Calculated properties

## TaNiBa₄O₈ (#65)
GGA-PBEsol results
V/N: 15.1 Å³/atom

## ordered Hf₀.₅Ti₀.₅Rh₃In₂ (#38), +1% (001) biaxial strain
r²SCAN results
V/N: 16.5 Å³/atom

## ordered Zr₀.₇₅Ti₀.₂₅As (#156)
r²SCAN+SOC results
mean density of states in a window of roughly ±0.2 eV centred on EF: 0.358 states/eV per atom

## SrCaPBr (#160)
PET-OMat-S (machine-learned potential) results
V/N: 30.0 Å³/atom

## Au₂Co₇ (#162)
GGA-PBEsol results
lowest ω_opt(Γ) (< 0 if imaginary): 79.76 1/cm

## ordered Mg₀.₅Zn₀.₅Ga₂O₄ (#38)
HSE results
calculated energy gap: 4.06 eV
observed: Mg0.5Zn0.5Ga2O4 (alloy, spinel, Fd-3m): optical gap = 4.75 eV (single crystal, optical absorption)

## AlCo₃Mo₂ (#65), in the unit cell of Ti₂Co₃Al
GGA-PBEsol results
mean density of states in a window of roughly ±0.2 eV centred on EF: 1.075 states/eV per atom

## C₄H₉N₅ (#15), -1% (001) biaxial strain
optB88-vdW results
me*: 5.49 m0

## NiUSr₂O₆ (#225)
PBEsol0 results
calculated energy gap: 3.74 eV

## InPd (#221), +3.6% equibiaxial strain in (110), other strain components zero
PET-OMat-S (machine-learned potential) results
energy relative to the unstrained structure: 29.59 meV atom⁻¹
average in-plane stress (σxx + σyy)/2 (tensile > 0): 6.608 GPa

## Co₂Ru₃Ni (#38), +1.5% (100) biaxial strain
GGA-PBEsol results
mean density of states in a window of roughly ±0.2 eV centred on EF: 1.247 states/eV per atom
spin polarization P close to the Fermi level: -6.86 %
largest local spin magnetic moment μ_spin: 1.165 μB
energy relative to the unstrained structure: 8.631 meV atom⁻¹
average in-plane stress (σxx + σyy)/2 (tensile > 0): 7.641 GPa

## CaBaNH (#186), uniaxial strain ε = -1.2% along [0001]
vdW-DF-cx results
hole effective mass (harmonic mean over directions): 1.799 m0

## NaCl-type HgO
r²SCAN results
V/N: 14.5 Å³/atom
observed: HgO (Imm2): volume = 16.13 Å³/atom (diffraction)

## LaCoIr (Imma), at 20 GPa
GGA-PBEsol results
V/N: 15.4 Å³/atom

## FeLa₂LiO₆ (#148), -3% (112̄0) biaxial strain
r²SCAN+rVV10 results
remark: not the ground state
net spin moment: 0.30 μ_B/atom

## ordered Ga₀.₅Al₀.₅P₀.₅Sb₀.₅ (#26), in the unit cell of GaAlAsSb
r²SCAN results
average nearest-neighbor distance ⟨dNN⟩: 2.493 Å
mean distance between the phosphorus site and the 4 closest atoms: 2.452 Å

## Ba₂OHI (#2), P1̄ ordering, 43% unlike pairs
HSE results
calculated energy gap: 4.22 eV

## Al₃In₄NAs₆ (#160)
r²SCAN results
heat of formation: -0.35 eV atom⁻¹

## CdSrO₂ (#123)
LDA (VWN) results
mean density of states in a window of roughly ±0.2 eV centred on EF: 0.089 states/eV per atom

## IrAg₂SrF₈ (#10)
GGA-PBEsol results
V/N: 14.4 Å³/atom

## Ti6CrCo5 (Cmmm)
MS1 results
net spin moment: 0.27 μ_B/atom

## ordered GaSe₀.₇₅S₀.₂₅ (#186)
r²SCAN+D3(BJ) results
heat of formation: -0.71 eV atom⁻¹

## B2 PdTi (#221), external pressure of 5 GPa
SCAN results
V/N: 15.1 Å³/atom
observed: PdTi (Pm-3m) at ambient pressure: volume = 16.08 Å³/atom (diffraction)

## NbSiC₂ (#156)
r²SCAN results
heat of formation: -0.07 eV atom⁻¹

## AlSr₃ (#123)
GGA-PBEsol results
remark: without LO-TO splitting
maximum zone-center phonon frequency (no LO-TO splitting): 183 1/cm

## Na₃LaSe₃ (#148)
rMGGAC results
me*: 1.48 m0

## AlB₃As₄ (#160)
LDA results
remark: doubtful: it includes the strain energy of another functional's geometry
heat of formation: 0.00 eV atom⁻¹

## CrCs₂F₅ (#123)
GGA-PBEsol results
net spin moment: 0.00 μ_B/atom

## TaLaN₂O (#69)
SCAN results
me*: 0.37 m0

## Y₄AsN₂Se (#10)
r²SCAN results
Debye characteristic temperature from elastic data: 440.2 K

## HfCdN₂ (#141)
PET-MAD-S 1.6 (machine-learned potential) results
C44: 103.1 GPa
isotropic Poisson ratio (VRH): 0.283
aggregate compressional wave velocity VP: 5.439 km/s
vt (polycrystal): 2.990 km/s
Debye characteristic temperature from elastic data: 426.4 K

## PbSrPBr (R3m)
r²SCAN results
remark: doubtful
hole effective mass (harmonic mean over directions): 0.836 m0